CaGa2 (P63/mmc): theory against experiment

Lattice constant a
- calculated, DFT-PBEsol: 4.43 Å
- calculated, DFT-r2SCAN: 4.443 Å
- calculated, DFT-PBE: 4.519 Å
- lab: 4.471 Å (Guinier powder XRD)

Formation energy
- calculated, optB86b-vdW: -0.575 eV/atom
- calculated, DFT-PBE: -0.524 eV/atom
- calculated, PET-OMat-S (machine-learned potential): -0.512 eV/atom
- calculated, MACE-MPA-0 (machine-learned potential): -0.531 eV/atom
- calculated, optB88-vdW: -0.573 eV/atom
- calculated, SevenNet-l3i5 (machine-learned potential): -0.512 eV/atom
- calculated, DFT-r2SCAN: -0.601 eV/atom
- calculated, the RPA on formation and cohesion (on r2SCAN's orbitals): -0.52 eV/atom
- calculated, r2SCAN+rVV10: -0.615 eV/atom
- calculated, DFT-PBEsol: -0.558 eV/atom
- lab: -116 kJ/mol, or -0.402 eV per atom (formation enthalpy, give or take 0.05, at 298 K, by liquid-gallium solution calorimetry)

Lattice constant c
- calculated, DFT-PBE: 7.379 Å
- calculated, DFT-PBEsol: 7.206 Å
- calculated, DFT-r2SCAN: 7.366 Å
- lab: 7.392 Å (Guinier powder XRD)